First-principles data

triclinic Ba2CoZr3F20 (P1) was studied in PBE0 (remark: the magnetic order is undecided), where its magnetic moment equals 0.19 μB per atom.

tetragonal FeIn8Ga7Sb16 (I-42m) was studied in DFT-HSE06, where its theoretical energy band gap equals 0.00 eV.

Within DFT-r2SCAN, the dilute limit of Re doping in hexagonal Hf2GaN (P6_3/mmc) is found to have an enthalpy of solution of Re of 0.68 eV, an enthalpy of dissolution per Re atom at saturation of 1.04 eV and a Re impurity relaxation volume Ω_rel of 0.1 Å³.

M-YTaO4 (C2/c) was studied in DFT-r2SCAN, where its heat of formation equals -3.56 eV per atom. When YTaO4 (C2/c) is measured, the formation enthalpy is -2067 kJ/mol (powder, 298 K, oxide melt solution calorimetry).

Ag2ZnAlF7 (Imma) was studied in DFT-r2SCAN, where its ρ_calc equals 5.28 g cm⁻³, its signed distance to the hull of all other phases (positive above) equals 1 meV/atom and its energy of cohesion equals 4.08 eV per atom.

Within r2SCAN+rVV10, NbPtTe5 (Cmcm) is found to have a heat of formation of -0.44 eV per atom.

the (110) B20 CrSi surface was studied in DFT-r2SCAN, where its surface energy γ equals 2.03 J m-2.

orthorhombic AgF2 (Pbcn) was studied in r2SCAN+rVV10, where its heat of formation equals -1.30 eV per atom. Experimentally, AgF2 (Pbca) has a formation enthalpy of -360 kJ/mol (298 K).

Within DFT-r2SCAN, tetragonal GaIrO4 (I4_1md) is found to have a maximum on-site magnetic moment of 0.52 μB, a magnetic polarization J of 0.00 T, an abs((N_↑ − N_↓)/(N_↑ + N_↓)) at EF of 0.00 % and an energetic preference for ferromagnetism over the lowest-lying alternative ordering of -19 meV per magnetic atom.

A neutral missing O atom in hexagonal ZrO (P-62m) (O-rich) was studied in DFT-r2SCAN, where its formation energy E_f equals 5.80 eV.

Within HSE06+D3, tetragonal Li2CdSiTe4 (I-42m) is found to have a magnetic moment of 0.00 μB per atom.

Within DFT-r2SCAN, SrY2O4 (Pnma) is found to have a theoretical energy band gap of 4.29 eV. As measured, it has a band gap of 6.1 eV (vacuum-ultraviolet reflectance).